triclinic MoHf₇O₁₆ in P1, pH: 7 by a Pourbaix diagram (r2SCAN, with tabulated energies of ions and oxides) → driving force to decompose in water at pH 7 and 1.23 V 0.13 eV per atom, share of its atoms other than O and H that dissolve or leave as gas at pH 7 and 1.23 V 12 %, volume of the solids with oxygen that it turns into at pH 7 and 1.23 V, over its own 0.9
Fe3Ir5 in Cmmm, temperature: 1600 by PET-OMat corrected by r2SCAN → difference between the largest and the smallest expansion along the cell's axes, from 300 K to 1600 K, in dynamics under a potential corrected by DFT 2.4 10⁻⁶/K
tetragonal CoMo₄Ta₅ in P4/mmm by r²SCAN (remark: the magnetic order is undecided) → largest atomic moment 1.56 μB, magnetisation 0.09 T, size of the spin polarisation at Fermi level 20 %, lead of parallel spins over the best other order 0.0 meV per magnetic atom
InAlO2 in R-3m, interstitial H by r²SCAN → volume that one added H atom takes up 11.7 Å³, change of the cell's net moment with one H atom added 0.00 μB
NdH2Br in R-3m by r2SCAN+rVV10 (remark: 4f moments left out) → net magnetic moment 0.0 μB/atom
monoclinic SnCdAg₂Se₂S₂ in C2, Ru-on-Sn substitution by the study of a defect (r2SCAN+rVV10, against HSE06's band edges) → defect's formation energy in mid-gap, under the growth that favours it 2.35 eV
trigonal Zn₂PtSc₃ in P3̄m1 by r²SCAN → formation energy -0.7 eV/atom
Fe6Ga2B in P-62m by r²SCAN → net magnetic moment 1.7 μB/atom
KNaPrNbO5 in P4/nmm by r²SCAN → formation energy -2.9 eV/atom
hexagonal SnCoTh in P6̄2m by r²SCAN → volume 21 Å³/atom
tetragonal VHfAs in I4/mmm, (112)-oriented surface by r²SCAN (remark: on (112), C next to V, H to Hf and V) → barrier to splitting gaseous CH4 in r2SCAN 0.528 eV, barrier to splitting adsorbed CH4 in r2SCAN 0.73 eV, transition-state energy for splitting CH4 in r2SCAN 0.53 eV
tetragonal SnRu₃ in P4/mmm by r²SCAN → formation energy 0.2 eV/atom
orthorhombic Al₃Sr₃Si₂ in Cmcm by r²SCAN → shear modulus 37 GPa, Young's modulus 88 GPa
orthorhombic CuTi₂N in Cmcm, (001)-oriented surface by r²SCAN → surface energy 1.9 J/m2
cubic Zn₇CuY₁₆S₃₂ in P4̄3m, (111)-oriented surface by r²SCAN → surface energy 0.7 J/m2
triclinic ReSn₄Hg₃Ag₈Se₁₆ in P1 by HSE → calculated least direct gap 0.59 eV
rhombohedral Mg₆YLa in R3̄m by r²SCAN → calculated band gap 0.0 eV
ZrTa2N in P4/nmm by GGA-PBEsol → formation energy -0.9 eV/atom
orthorhombic InCoZr in Pmma by r2SCAN+rVV10 → elongation of the equilibrium shape 1.03, flatness of the equilibrium shape 1.14, share of the equilibrium shape on its main form of face 28 %, mean surface energy of the equilibrium shape 1.78 J/m², formation energy of a 5 nm particle -0.073 eV per atom
trigonal BiTeI in P3m1 by HSE06+D3 → net magnetic moment 0.0 μB/atom
orthorhombic In₂₀Au₃MnSe₃₂ in Fmm2 by r2SCAN+rVV10 → volume 28 Å³/atom
rhombohedral LaFeO3 in R-3c, (11-20) surface by r2SCAN+U → surface energy 1.2 J/m2
tetragonal Al₄RuTb₂Si₂ in I4/mmm by RPA on RPBE's orbitals, for r2SCAN's lowest face → surface energy by the RPA 1.15 J/m²
tetragonal Cr₃Si₄ in I4/mmm, Ni at infinite dilution by r²SCAN → heat of solution of Ni 0.24 eV, heat of solution of Ni at saturation 1.04 eV, change of volume by one atom of Ni 0.9 Å³